Calculated properties

formula, symmetry, system, method, volume per atom [A^3/atom], experiment
AlCa₃As₃, Pnma, -, r²SCAN, 25, -
InBi₄Te₇, P3̄m1, -, r²SCAN+rVV10, 34, -
HfSiO4, I41/amd, -, PBE0, 11, volume = 10.73 Å³/atom (diffraction)
SnIn₆Pd₂Ce, I4/mmm, -, r²SCAN+rVV10, 23, -
Al₇InLuLa₇O₂₄, P1, -, r²SCAN, 11, -
ilmenite-type magnesium metagermanate, -, -, r²SCAN+U, 10, volume = 9.67 Å³/atom (diffraction)
Mn3FeAl4, I4/mmm, -, r²SCAN, 14, -
aluminium tantalate, C2/m, -, r²SCAN, 12, volume = 11.73 Å³/atom (diffraction)
VMnNaO₄, Pnma, -, r²SCAN+U, 12, "volume = 12.49 Å³/atom (293 K, diffraction)"
In₂NiSe₄, P3̄m1, -, r²SCAN+rVV10, 25, -
GdHg2Sn, Fm-3m, -, r²SCAN, 25, -
AlSb₂Se₂Br₄, P1̄, -, r²SCAN+rVV10, 31, -
In₈GeSi₇O₂₈, Cm, -, r²SCANh, 12, -
rhombohedral BiFeO3, R3c, -, r²SCAN+U, 13, volume = 12.48 Å³/atom (diffraction)
SnBaP, P4/nmm, -, r²SCAN, 33, -
MgBiYSe₄, P2/m, -, r²SCAN+rVV10, 26, -
Ti₃Fe₇O₁₅, P1̄, -, r²SCAN+U, 10, -
Sn₃NiSr, I4mm, -, r²SCAN, 25, volume = 24.44 Å³/atom (diffraction)
W₈Cu₃Bi₄TlO₃₂, P1̄, -, HSE06, 14, -
CuSn2Sb3, R3m, -, r²SCAN+rVV10, 26, -
Al₄Ba, I4/mmm, -, r²SCAN, 24, -
Rb₂SeCl₄, I4/mmm, -, r²SCAN, 33, -
Al₁₈Zr₁₈C₂₉S, P31m, no spin, r²SCAN, 12, -
spinel tricobalt tetraselenide, -, -, r²SCAN, 18, Co3Se4 (C2/m): volume = 16.40 Å³/atom (diffraction)